DFT results

With SCAN, we obtain for hawleyite (cadmium(II) sulfide) a directional harmonic mean hole mass ⟨1/m$_{h}$*⟩⁻¹ of 0.335 m_0. When CdS (P63mc) is measured, the hole mass is 0.8 m_e (density-of-states).
Calculations on hexagonal As1 Ba1 Li1 in P-6m2, #187 (at 1.5 gigapascals) with LDA (VWN) yield a directional harmonic mean hole mass ⟨1/m$_{h}$*⟩⁻¹ of 0.130 m_0.
With DFT-PBEsol, we obtain for tetragonal Hg1 S1 Se2 Zn2 in I-4m2, #119 a directional harmonic mean hole mass ⟨1/m$_{h}$*⟩⁻¹ of 0.118 m_0, a Voigt–Reuss–Hill shear modulus of 23.44 GPa, a Hill-averaged Young's modulus of 62.66 GPa, an elastic stiffness coefficient c$_{11}$ of 101.6 GPa and an elastic stiffness coefficient c$_{12}$ of 34.64 GPa.
Calculations on monoclinic B4 N1 P3 in Cm, #8 with DFT-PBE yield a directional harmonic mean hole mass ⟨1/m$_{h}$*⟩⁻¹ of 0.361 m_0.
Calculations on PbF2 in Fm-3m with DFT-PBEsol (remark: doubtful) yield a directional harmonic mean hole mass ⟨1/m$_{h}$*⟩⁻¹ of 4.837 m_0.
With r2SCAN+D4, we obtain for cubic boron monophosphide (+3.38% shear deformation between [110] and [001]) a directional harmonic mean hole mass ⟨1/m$_{h}$*⟩⁻¹ of 0.279 m_0, an E(ε) − E(0) of 8.319 meV/atom and a shear stress τ of 6.856 GPa.
With DFT-PBE, we obtain for B2AsSb in R3m (at 2 GPa) a directional harmonic mean hole mass ⟨1/m$_{h}$*⟩⁻¹ of 0.232 m_0.
Calculations on ScInAl2N4 in P4mm with DFT-PBEsol (remark: doubtful) yield a directional harmonic mean hole mass ⟨1/m$_{h}$*⟩⁻¹ of 0.549 m_0.
With AM05, we obtain for GaBNP in P3m1 a directional harmonic mean hole mass ⟨1/m$_{h}$*⟩⁻¹ of 0.395 m_0.
With DFT (LDA), we obtain for NaTlS2 in R-3m a directional harmonic mean hole mass ⟨1/m$_{h}$*⟩⁻¹ of 0.703 m_0.
Calculations on trigonal ordered Mg$_{0.5}$Cd$_{0.5}$Se in P3m1, #156 with DFT-PBEsol yield a directional harmonic mean hole mass ⟨1/m$_{h}$*⟩⁻¹ of 0.344 m_0, a Voigt–Reuss–Hill shear modulus of 14.48 GPa, a Hill-averaged Young's modulus of 39.59 GPa, an elastic stiffness coefficient c$_{11}$ of 70.79 GPa and an elastic stiffness coefficient c$_{12}$ of 42.84 GPa.
Calculations on tetragonal ordered Ga$_{0.75}$Al$_{0.25}$N in I-42m, #121 with GLLB-SC yield a directional harmonic mean hole mass ⟨1/m$_{h}$*⟩⁻¹ of 0.482 m_0.
With DFT-PBEsol, we obtain for Sn3SiO8 in Immm a directional harmonic mean hole mass ⟨1/m$_{h}$*⟩⁻¹ of 1.371 m_0, a Voigt–Reuss–Hill shear modulus of 90.23 GPa, a Hill-averaged Young's modulus of 236.0 GPa, a maximum zone-centre vibrational frequency of the computational cell of 797.2 cm⁻¹, a formation energy referenced to the P42/mnm phases of SnO$_{2}$ and SiO$_{2}$ of 85.95 meV/atom and a Poisson's ratio (Hill) of 0.308.
With DFT-PBEsol, we obtain for trigonal Ca1 Mg2 Sb2 in P-3m1, #164 (at 1 gigapascals) a directional harmonic mean hole mass ⟨1/m$_{h}$*⟩⁻¹ of 0.207 m_0.
With DFT (r2SCAN), we obtain for zinc-blende indium monophosphide in F-43m, #216 (at 4 gigapascals) a directional harmonic mean hole mass ⟨1/m$_{h}$*⟩⁻¹ of 0.188 m_0. Measurements on InP (F-43m) at ambient pressure find a hole mass of 0.64 m_e.
Calculations on tetragonal Al1 In2 N4 Sc1 in I-4m2, #119 with DFT (r2SCAN) yield a directional harmonic mean hole mass ⟨1/m$_{h}$*⟩⁻¹ of 0.837 m_0.
With TASK, we obtain for 2H-LiNbS$_{2}$ in P6$_{3}$/mmc, #194 (at 12 gigapascals) a directional harmonic mean hole mass ⟨1/m$_{h}$*⟩⁻¹ of 0.449 m_0.
With DFT (r2SCAN), we obtain for trigonal Al1 C1 Hf1 N1 in P3m1, #156 a directional harmonic mean hole mass ⟨1/m$_{h}$*⟩⁻¹ of 0.274 m_0.
With PBE+D4, we obtain for CsRbH2 in P4/mmm a directional harmonic mean hole mass ⟨1/m$_{h}$*⟩⁻¹ of 0.698 m_0 and a formation energy referenced to the Fm-3m phases of CsH and RbH of 13.56 meV/atom.
Calculations on orthorhombic magnesium telluride (MgTe) in Cmc2$_{1}$, #36 with GLLB-SC yield a directional harmonic mean hole mass ⟨1/m$_{h}$*⟩⁻¹ of 0.552 m_0.
Calculations on tetragonal bismuth oxyselenide (Bi$_{2}$O$_{2}$Se) in I4/mmm, #139 (biaxially strained by +2.25% in the (001) plane) with PBE+D4 (remark: doubtful: the gap is so narrow that the bands may be inverted) yield a directional harmonic mean hole mass ⟨1/m$_{h}$*⟩⁻¹ of 0.487 m_0. In the lab, unstrained Bi2O2Se (I4/mmm) shows a hole mass of 2.41 m_e (single crystal, longitudinal, ARPES).
With DFT-PBEsol, we obtain for rock-salt calcium monosulfide in Fm-3m, #225 (uniaxial strain ∥ [001]: -1.2%) a directional harmonic mean hole mass ⟨1/m$_{h}$*⟩⁻¹ of 0.470 m_0, a Voigt–Reuss–Hill shear modulus of 42.89 GPa, a Hill-averaged Young's modulus of 105.2 GPa, an E(ε) − E(0) of 1.414 meV/atom and a σ (uniaxial, tension positive) of -1.714 GPa.
Calculations on vacancy-ordered double perovskite cesium hexachlorostannate(IV) (at 6 gigapascals) with DFT-PBEsol (remark: doubtful) yield a directional harmonic mean hole mass ⟨1/m$_{h}$*⟩⁻¹ of 1.010 m_0.
With MS2, we obtain for rutile tin(IV) oxide (biaxially strained by -1% in the (001) plane) a directional harmonic mean hole mass ⟨1/m$_{h}$*⟩⁻¹ of 1.415 m_0.